First-principles data

formula	symmetry	system	theory	atomic volume [Å^3/atom]	observed
CrFe₃O₆	R3, no. 146	biaxial ε∥ = -2%, (0001) plane	PET-OMat-S (machine-learned potential)	10.3	-
anatase TiO₂	I4₁/amd, no. 141	-	PET-OMAD-S (machine-learned potential)	11.3	volume 11.36 Å³/atom (diffraction)
WMoS₂Se₂	R3m, no. 160	under 3 GPa pressure	GFN1-xTB (tight binding)	17.3	-
Ga₂SbBr	P6̄m2, no. 187	-	rev-vdW-DF2	30.0	-
wurtzite ZnO	P63mc	-0.8% biaxial strain in the (0001) plane	Tersoff (force field)	11.7	unstrained ZnO (P63mc): volume 11.90 Å³/atom (293 K, diffraction)
Sr₂ScTaO₆	Amm2, no. 38	-	DFT-PBEsol	13.2	-
NbTi₃Si₈	Pmm2, no. 25	under uniaxial strain of +2% in the [100] direction	PET-OMat-S (machine-learned potential)	14.7	-
Al4AsSb3	I-42m	-	SCAN	27.6	-
CuPdCo₄Pt₂	P2/m, no. 10	-	MACE-MPA-0 (machine-learned potential)	13.1	-
In₃AlO₆	R3, no. 146	biaxial ε∥ = +1.6%, (0001) plane	DFT (LDA)	11.5	-
Mg14AlSb	P-6m2	-	PET-MAD-S 1.6 (machine-learned potential)	22.2	-
Ga₄Al₄NP₇	Cm, no. 8	-	GFN1-xTB (tight binding)	20.8	-